Calculated properties

Ag2BeGeSe4 in I-4 | r2SCAN | aa component of the lattice thermal conductivity tensor at room temperature (BTE with r2SCAN force constants): 0.87 W/(m K) | κ_L along b at room temperature (r2SCAN, phonon BTE): 0.87 W/(m K) | lattice thermal conductivity along the c axis at room temperature (BTE, r2SCAN): 0.65 W/(m K) | thermal-conductivity-weighted median phonon mean free path at room temperature from r2SCAN BTE calculations: 11.6 nm | isotropic average of the lattice thermal conductivity tensor at room temperature without isotopic disorder (phonon Boltzmann equation, r2SCAN meta-GGA): 0.80 W/(m K) | four-phonon scattering rate of heat-carrying phonons normalized to their total rate at room temperature (Boltzmann equation, r2SCAN functional): 31.1 %
GdNbO4 (gadolinium niobate) in C2/c | r2SCAN (remark: without scattering by spins) | aa component of the lattice thermal conductivity tensor at room temperature (BTE with r2SCAN force constants): 4.93 W/(m K) | κ_L along b at room temperature (r2SCAN, phonon BTE): 3.88 W/(m K) | lattice thermal conductivity along the c axis at room temperature (BTE, r2SCAN): 4.99 W/(m K) | isotropic average of the lattice thermal conductivity tensor at room temperature without isotopic disorder (phonon Boltzmann equation, r2SCAN meta-GGA): 4.68 W/(m K) | highest principal lattice thermal conductivity (LTC) at room temperature from an r2SCAN phonon BTE calculation: 5.23 W/(m K)
silver zinc aluminum telluride AgZn2AlTe4 in I-42m | r2SCAN | aa component of the lattice thermal conductivity tensor at room temperature (BTE with r2SCAN force constants): 4.68 W/(m K) | κ_L along b at room temperature (r2SCAN, phonon BTE): 4.68 W/(m K) | lattice thermal conductivity along the c axis at room temperature (BTE, r2SCAN): 4.17 W/(m K) | thermal-conductivity-weighted median phonon mean free path at room temperature from r2SCAN BTE calculations: 150.3 nm | isotropic average of the lattice thermal conductivity tensor at room temperature without isotopic disorder (phonon Boltzmann equation, r2SCAN meta-GGA): 4.56 W/(m K) | four-phonon scattering rate of heat-carrying phonons normalized to their total rate at room temperature (Boltzmann equation, r2SCAN functional): 20.1 %
wurtzite gallium phosphide | r2SCAN | aa component of the lattice thermal conductivity tensor at room temperature (BTE with r2SCAN force constants): 111.47 W/(m K) | κ_L along b at room temperature (r2SCAN, phonon BTE): 111.47 W/(m K) | lattice thermal conductivity along the c axis at room temperature (BTE, r2SCAN): 104.05 W/(m K) | thermal-conductivity-weighted median phonon mean free path at room temperature from r2SCAN BTE calculations: 1086.7 nm | isotropic average of the lattice thermal conductivity tensor at room temperature without isotopic disorder (phonon Boltzmann equation, r2SCAN meta-GGA): 120.08 W/(m K) | four-phonon scattering rate of heat-carrying phonons normalized to their total rate at room temperature (Boltzmann equation, r2SCAN functional): 18.7 %; vs expt.: GaP (F-43m): thermal conductivity 100 W/(m K) (300 K), thermal conductivity 1.11 W/(cm K), or 111 W/(m K) (275 K)
manganese aluminate spinel | r2SCAN (remark: without scattering by spins) | aa component of the lattice thermal conductivity tensor at room temperature (BTE with r2SCAN force constants): 17.30 W/(m K) | κ_L along b at room temperature (r2SCAN, phonon BTE): 17.30 W/(m K) | lattice thermal conductivity along the c axis at room temperature (BTE, r2SCAN): 17.30 W/(m K) | isotropic average of the lattice thermal conductivity tensor at room temperature without isotopic disorder (phonon Boltzmann equation, r2SCAN meta-GGA): 17.32 W/(m K) | highest principal lattice thermal conductivity (LTC) at room temperature from an r2SCAN phonon BTE calculation: 17.30 W/(m K)
Cu2CdGeTe3S in Cm | r²SCAN+rVV10 | aa component of the lattice thermal conductivity tensor at room temperature (BTE with r2SCAN force constants): 4.24 W/(m K) | κ_L along b at room temperature (r2SCAN, phonon BTE): 3.99 W/(m K) | lattice thermal conductivity along the c axis at room temperature (BTE, r2SCAN): 3.75 W/(m K) | thermal-conductivity-weighted median phonon mean free path at room temperature from r2SCAN BTE calculations: 106.7 nm | isotropic average of the lattice thermal conductivity tensor at room temperature without isotopic disorder (phonon Boltzmann equation, r2SCAN meta-GGA): 3.91 W/(m K) | four-phonon scattering rate of heat-carrying phonons normalized to their total rate at room temperature (Boltzmann equation, r2SCAN functional): 15.3 %
Sr2La2MgZr3O12 in P1 | r2SCAN | aa component of the lattice thermal conductivity tensor at room temperature (BTE with r2SCAN force constants): 2.75 W/(m K) | κ_L along b at room temperature (r2SCAN, phonon BTE): 3.16 W/(m K) | lattice thermal conductivity along the c axis at room temperature (BTE, r2SCAN): 3.21 W/(m K) | thermal-conductivity-weighted median phonon mean free path at room temperature from r2SCAN BTE calculations: 50.6 nm | isotropic average of the lattice thermal conductivity tensor at room temperature without isotopic disorder (phonon Boltzmann equation, r2SCAN meta-GGA): 3.05 W/(m K) | four-phonon scattering rate of heat-carrying phonons normalized to their total rate at room temperature (Boltzmann equation, r2SCAN functional): 7.0 %
chalcopyrite zinc silicon arsenide | r2SCAN | aa component of the lattice thermal conductivity tensor at room temperature (BTE with r2SCAN force constants): 22.57 W/(m K) | κ_L along b at room temperature (r2SCAN, phonon BTE): 22.57 W/(m K) | lattice thermal conductivity along the c axis at room temperature (BTE, r2SCAN): 20.92 W/(m K) | thermal-conductivity-weighted median phonon mean free path at room temperature from r2SCAN BTE calculations: 253.4 nm | isotropic average of the lattice thermal conductivity tensor at room temperature without isotopic disorder (phonon Boltzmann equation, r2SCAN meta-GGA): 22.89 W/(m K) | four-phonon scattering rate of heat-carrying phonons normalized to their total rate at room temperature (Boltzmann equation, r2SCAN functional): 9.5 %; vs expt.: thermal conductivity 14 W/(m K) (300 K), thermal conductivity 0.14 W/(cm K) (300 K)
Al11O15N in P1 | r2SCAN | aa component of the lattice thermal conductivity tensor at room temperature (BTE with r2SCAN force constants): 29.30 W/(m K) | κ_L along b at room temperature (r2SCAN, phonon BTE): 29.19 W/(m K) | lattice thermal conductivity along the c axis at room temperature (BTE, r2SCAN): 27.02 W/(m K) | thermal-conductivity-weighted median phonon mean free path at room temperature from r2SCAN BTE calculations: 137.6 nm | isotropic average of the lattice thermal conductivity tensor at room temperature without isotopic disorder (phonon Boltzmann equation, r2SCAN meta-GGA): 28.50 W/(m K) | four-phonon scattering rate of heat-carrying phonons normalized to their total rate at room temperature (Boltzmann equation, r2SCAN functional): 2.2 %
lanthanum mercury sulfide La2HgS4 in C2/m | r2SCAN | aa component of the lattice thermal conductivity tensor at room temperature (BTE with r2SCAN force constants): 2.85 W/(m K) | κ_L along b at room temperature (r2SCAN, phonon BTE): 3.04 W/(m K) | lattice thermal conductivity along the c axis at room temperature (BTE, r2SCAN): 2.92 W/(m K) | thermal-conductivity-weighted median phonon mean free path at room temperature from r2SCAN BTE calculations: 73.9 nm | isotropic average of the lattice thermal conductivity tensor at room temperature without isotopic disorder (phonon Boltzmann equation, r2SCAN meta-GGA): 2.73 W/(m K) | four-phonon scattering rate of heat-carrying phonons normalized to their total rate at room temperature (Boltzmann equation, r2SCAN functional): 8.9 %
yttrium hafnium sulfide Y2HfS5 in Pnma | r²SCAN+rVV10 | aa component of the lattice thermal conductivity tensor at room temperature (BTE with r2SCAN force constants): 3.04 W/(m K) | κ_L along b at room temperature (r2SCAN, phonon BTE): 4.27 W/(m K) | lattice thermal conductivity along the c axis at room temperature (BTE, r2SCAN): 3.82 W/(m K) | thermal-conductivity-weighted median phonon mean free path at room temperature from r2SCAN BTE calculations: 40.6 nm | isotropic average of the lattice thermal conductivity tensor at room temperature without isotopic disorder (phonon Boltzmann equation, r2SCAN meta-GGA): 3.75 W/(m K) | four-phonon scattering rate of heat-carrying phonons normalized to their total rate at room temperature (Boltzmann equation, r2SCAN functional): 2.9 %
calcium platinum oxide CaPt3O6 in Cmmm | r2SCAN | aa component of the lattice thermal conductivity tensor at room temperature (BTE with r2SCAN force constants): 42.97 W/(m K) | κ_L along b at room temperature (r2SCAN, phonon BTE): 36.04 W/(m K) | lattice thermal conductivity along the c axis at room temperature (BTE, r2SCAN): 51.61 W/(m K) | thermal-conductivity-weighted median phonon mean free path at room temperature from r2SCAN BTE calculations: 168.6 nm | isotropic average of the lattice thermal conductivity tensor at room temperature without isotopic disorder (phonon Boltzmann equation, r2SCAN meta-GGA): 44.17 W/(m K) | four-phonon scattering rate of heat-carrying phonons normalized to their total rate at room temperature (Boltzmann equation, r2SCAN functional): 4.7 %